First-principles data

Calculations on tetragonal NiBe₃ (space group I4/mmm) with r2SCAN meta-GGA yield an enthalpy of formation of -0.29 eV/atom. With r2SCAN meta-GGA, we obtain for a (102)-oriented tetragonal MgGa₂SnN₄ surface (space group I-42m) an ionization energy of 5.06 eV. Calculations on a (010)-oriented orthorhombic CsBa₂Ir surface (space group Cmcm) with r2SCAN+rVV10 yield a surface energy γ of 0.15 J/m2. With r2SCAN meta-GGA, we obtain for Sc3ZnAl7Ge (space group P-1) an enthalpy of formation of -0.46 eV/atom. With r2SCAN meta-GGA, we obtain for hexagonal tungsten disilicide (space group P6₂22) a ρ of 9.96 g/cm3, an energy above the convex hull of competing phases of 72 meV per atom and a cohesive energy per atom of 6.01 eV/atom. Experimentally, it has a density of 10.12 g/cm³ (CrSi2 type (C40), X-ray density). Calculations on tetragonal VBO₄ (space group I4₁/amd) (carriers: holes) with a model fitted to full electron-phonon transport (PBEsol, on bands fitted to HSE06's) yield a peak directionally averaged thermoelectric power factor for holes, predicted by a model fit to full matrix elements of 23 μW/(cm K²). Calculations on GaN (space group R3m) with Boltzmann equation in r2SCAN yield an off-diagonal share of the lattice thermal conductivity at room temperature from r2SCAN Boltzmann transport of 0.13 %, a lattice thermal conductivity anisotropy ratio κ_max/κ_min at room temperature (BTE, r2SCAN) of 1.04, a lattice thermal conductivity along the least conductive direction at room temperature (BTE, r2SCAN) of 185.03 W/mK, a r2SCAN BTE mode-averaged phonon linewidth normalized by frequency at room temperature of 0.16 % and a directionally averaged lattice contribution to the thermal conductivity at room temperature (DFT, r2SCAN) of 190.1 W/mK. As measured, GaN (wurtzite, P63mc) has a thermal conductivity of 2 W/(cm K). Calculations on Ti2TaGaH (space group P4/mmm) with r2SCAN meta-GGA yield a ρ of 8.57 g/cm3, an energy above the convex hull of competing phases of 106 meV per atom, a cohesive energy per atom of 4.85 eV/atom and a total density of states (TDOS) at EF of 0.71 per eV per atom. Calculations on RaCu2SnTe4 (space group P3121) (temperature: 600, bands: hse06, carriers: electrons, doping: 19) with strained cells' stresses (r2SCAN+rVV10) yield an AMSET input longitudinal modulus of 60 GPa. With r2SCAN meta-GGA, we obtain for trigonal FeCu₃Al₆ (space group P-3m1) a bulk modulus of 120 GPa. Calculations on monoclinic LaGaN₂ (space group P2₁/c) with G0W0 with the Wannier-Mott model (from r2SCAN) yield a lowest zero-momentum exciton energy EX (G0W0/BSE) of 3.75 eV. With r2SCAN meta-GGA, we obtain for cubic Ba₃WN₄ (space group I-43m) a ρ of 6.84 g/cm3, an energy above the convex hull of competing phases of 227 meV per atom and a cohesive energy per atom of 5.07 eV/atom. With r2SCAN+rVV10, we obtain for rhombohedral MgBe₄Te₄S (space group R3m) a G-modulus of 35 GPa and a Young's modulus (Y) of 87 GPa. With r2SCAN meta-GGA, we obtain for B-type scandium oxide (space group C2/m) a G-modulus of 85 GPa and a Young's modulus (Y) of 221 GPa. When Sc2O3 (Ia-3) is measured, the Young's modulus is 228 GPa (polycrystal, 99.8% dense, ultrasonic pulse-echo). When Sc2O3 (cubic, Ia-3) is measured, the shear modulus is 90 GPa (293 K). With r2SCAN+U, we obtain for Rb6MnInO6 (space group P-1) a calculated smallest valence-to-conduction band separation at the same k-point of 1.59 eV and a calculated electronic band gap Eg with SOC included of 1.57 eV. Calculations on orthorhombic Lu₂ScTcC₄ (space group Immm) with r2SCAN meta-GGA yield a mean atomic volume of 12.5 A^3/atom. Calculations on NaBi3Se4 (space group Pm-3m) with r2SCAN+rVV10 yield a spectral width of the transparent region above the lowest plasmon frequency of 0.00 eV, a hyperbolic bandwidth of 0.00 eV, a chroma C* of 14, a L* of 80, an a* (redness/greenness) of -11 and a yellowness (b*) of -9. With Boltzmann equation in r2SCAN+U, we obtain for GaMoO3 (space group P63/mmc) (temperature: 300) a mean relative phonon linewidth at room temperature (r2SCAN+U) of 0.9 % and a wave-like tunneling fraction of the lattice thermal conductivity at room temperature from the Boltzmann transport equation with r2SCAN+U of 0.53 %. Calculations on (S12)(CO2) (space group C2/m) with HSE06+D3 yield a calculated smallest valence-to-conduction band separation at the same k-point of 3.35 eV, a ρ of 1.99 g/cm3 and an energy above the convex hull of competing phases of 28 meV per atom. Calculations on Na4Pb2Sb2IBr (space group R3m) with HSE06+D3 yield a calculated band-gap energy of 1.05 eV. With HSE06 hybrid DFT, we obtain for triclinic Sc₂(CHN₂)(CH₂O₂N)(OH)₂F₂ (space group P1) a calculated smallest valence-to-conduction band separation at the same k-point of 5.06 eV and a ρ of 2.15 g/cm3. With r2SCAN meta-GGA, we obtain for cubic gold (space group Im-3m) a net magnetization of 0.00 μB/atom. With r2SCAN meta-GGA, we obtain for stannite Ag₂CdGeSe₄ an enthalpy of formation of -0.37 eV/atom. Calculations on chalcopyrite ZnGeP2 (space group I-42d) with r2SCANh yield a net magnetization of 0.00 μB/atom. Calculations on a (110)-oriented orthorhombic ordered In₀.₂₅Al₀.₇₅As surface (space group Pmn2₁) with r2SCAN+rVV10 yield a surface energy γ of 0.83 J/m2. Calculations on tetragonal In₂SiTe (space group I-42d) (temperature: 300) with r2SCAN meta-GGA yield a c-axis lattice thermal conductivity at room temperature from the Boltzmann transport equation with r2SCAN of 5.64 W/mK. With a learned potential, at 300 K with vibrations, on a structure that the potential relaxed and DFT didn't, we obtain for hexagonal CuSn (space group P6₃/mmc) a finite-temperature volume V at room temperature (MLIP, vibrations included) of 18.72 A^3/atom. Experimentally, it has a volume of 19.33 Å³/atom (diffraction). Calculations on cubic hafnium molybdate (space group P2₁3) with r2SCAN meta-GGA yield an orientation-averaged dn/dp of 4.89 10⁻³ per GPa, a maximum stress-optic constant C of 8.03 per TPa, a maximum M2 (longitudinal acoustic mode) of 2.20 10⁻¹⁵ s³/kg and a Brillouin figure (n⁷p²/ρv)_max of 126.2 10⁻⁹ m² s/kg. With r2SCAN meta-GGA, we obtain for a (100)-oriented full-Heusler MnCo₂As surface a surface energy γ of 1.25 J/m2. With r2SCAN+rVV10, we obtain for cubic silicon monotelluride (space group P2₁3) a ρ of 5.15 g/cm3, an energy above the convex hull of competing phases of 342 meV per atom and a cohesive energy per atom of 3.38 eV/atom. Calculations on orthorhombic ordered ZnAs₀.₅P₀.₅ (space group Pca2₁) (temperature: 600, bands: hse06, carriers: electrons, doping: 19) with phonons at Γ and the response to a field (r2SCAN) yield a low-frequency dielectric constant used as input to AMSET of 20.8 and an effective polar-mode energy Epo of 23 meV. With r2SCAN meta-GGA, we obtain for orthorhombic Re₅NiOs₄ (space group Pmma) a mean atomic volume of 14.0 A^3/atom.